Simulation summary

BaO (baria) (#221), on the lattice of SrO; B1WC; calculated band gap 2.8 eV [expt.: unstrained BaO (rocksalt, Fm-3m): band gap = 4.0 eV]
Hf4NiPd7Pb4 (P-43m); MACE-MPA-0 (machine-learned potential); energy of formation -0.4 eV per atom
GaB$_{5}$N$_{3}$P$_{3}$ (#8); GGA-PBEsol; volume 10 Å³ per atom
cadmoselite (cadmium(II) selenide), +2.4% uniaxial strain along [1-100]; r²SCAN; mean electron mass 0.10 electron masses [expt.: unstrained CdSe (wurtzite, P63mc): electron mass = 0.13 m_e (300 K)]
PbZnTe$_{2}$ (#38), on the lattice of PbCdTe2; rev-vdW-DF2; calculated band gap 0.0 eV
Y$_{6}$Rh$_{2}$Al$_{5}$InGe$_{4}$ (#38); GGA-PBEsol; density of states within about 0.4 eV of the Fermi level 0.309 states/eV per atom
La$_{4}$Pt$_{2}$Pd$_{2}$As$_{3}$P (#5), +2% biaxial strain in the (001) plane, other dimensions held; r²SCAN; mean in-plane stress, positive in tension 5.248 GPa
Y$_{3}$Sc$_{2}$SiTe$_{5}$ (#12), +1.6% biaxial strain in the (010) plane, other dimensions held; GGA-PBEsol; density of states within about 0.4 eV of the Fermi level 0.308 states/eV per atom; energy relative to the unstrained cell 6.241 meV/atom; mean in-plane stress, positive in tension 2.092 GPa
Ta$_{4}$Ga$_{3}$Al (#25), +1% uniaxial strain along [001]; r²SCAN; longest distance from Ga to its first shell of neighbours 2.950 Å; mean transverse strain -0.264 %
C$_{5}$F$_{3}$BrOS (#14); HSE06+D3; mean distance from the F site to its first shell of neighbours 1.329 Å
TaNi$_{4}$Al$_{5}$ (#123), +0.5% biaxial strain in the (001) plane; MACE-MPA-0 (machine-learned potential); volume 13 Å³ per atom
Ta2WMo6 (C2/m); GAM; calculated band gap 0.0 eV
SnH$_{3}$BrClF (#62); r2SCAN+D3(BJ); lowest optical phonon at the zone centre (negative if imaginary) 12.47 cm⁻¹
SiS$_{2}$ (silicon(IV) sulfide) (#14); r2SCAN+rVV10; volume 24 Å³ per atom [expt.: SiS2 (I-42d): volume = 21.34 Å³/atom (diffraction)]
BaTiS$_{3}$ (barium titanium trisulfide) (#99); PBEsol+DMFT; largest lasting moment of a d shell in the paramagnet 0.000 μB; largest instantaneous moment of a d shell 1.471 μB
Rh2CoNiAl4 (R-3m); r²SCAN; density 7.180 g/cm³; mean distance to the nearest neighbour 2.516 Å; lattice constant a 4.133 Å; lattice constant c 20.23 Å; mean distance from the Ni site to its 14 nearest neighbours 2.703 Å
ZnSnAsP (I212121); GGA-PBEsol; volume 24 Å³ per atom
NiPd$_{5}$Si$_{3}$ (#119); HISS; volume 15 Å³ per atom
SnBiAs$_{2}$ (#160); r2SCAN+rVV10 (remark: doubtful: the cell is unstable against strain in DFT); elastic constant C11 80.17 GPa; elastic constant C12 40.77 GPa; elastic constant C13 15.55 GPa; elastic constant C33 44.13 GPa; elastic constant C44 -20.03 GPa
LiCoN (#31), +4.5% biaxial strain in the (010) plane; MACE-MPA-0 (machine-learned potential); volume 10 Å³ per atom
β-cristobalite silicon(IV) oxide (#122); HSE06; elastic constant C33 91.68 GPa; elastic constant C44 23.99 GPa; Poisson's ratio (Hill average) 0.060; longitudinal speed of sound in a polycrystal 5.661 km/s; transverse speed of sound in a polycrystal 3.874 km/s; elastic Debye temperature 505.3 K [expt.: SiO2 (amorphous): Poisson's ratio = 0.17 (glass), longitudinal speed of sound = 5968 m/s (293 K), transverse speed of sound = 3764 m/s (293 K), Debye temperature = 495 K (from elastic constants, low-temperature limit)]
Cu$_{2}$SiSe$_{3}$ (#9), +4.5% biaxial strain in the (100) plane; PET-OMat-S (machine-learned potential); energy relative to the unstrained cell 32.95 meV/atom; mean in-plane stress, positive in tension 5.077 GPa
SrPtAg$_{4}$ (#187); SevenNet-l3i5 (machine-learned potential); lowest optical phonon at the zone centre (negative if imaginary) 25.54 cm⁻¹
Ga$_{4}$Al$_{4}$Te$_{3}$SeS$_{4}$ (#156); PBEsol+D3(BJ); calculated smallest direct gap 1.016 eV
NaAlSe$_{2}$ (#122), +1.6% uniaxial strain along [110], other dimensions held; GGA-PBEsol; mean electron mass 0.22 electron masses
Mo$_{3}$CoNi$_{2}$Si$_{3}$ (#156); GGA-PBEsol; energy of formation 0.0 eV per atom
Li$_{6}$UO$_{6}$ (hexalithium uranate) (#166); DSH; calculated smallest direct gap 6.504 eV
KHF$_{2}$ (potassium acid fluoride) (#194); SevenNet-0 (machine-learned potential); energy of formation -2.3 eV per atom [expt.: KHF2 (I4/mcm): formation enthalpy = -927.7 kJ/mol (298.15 K)]
Mn2Ge (P63/mmc), -3% uniaxial strain along [0001]; r²SCAN; density of states within about 0.2 eV of the Fermi level 0.663 states/eV per atom; spin polarisation near the Fermi level -22.81 %; largest spin moment on one atom 2.753 μB
Hf$_{2}$Ir$_{2}$Co$_{2}$InPb (#115); MS0; volume 16 Å³ per atom
TaCu$_{2}$Al$_{5}$ (#139); SCAN+rVV10; density of states within about 0.2 eV of the Fermi level 0.359 states/eV per atom
MgLaYAl (#215); revTPSS (remark: doubtful: it includes the strain energy of another functional's geometry); energy relative to the F-43m order 17.91 meV/atom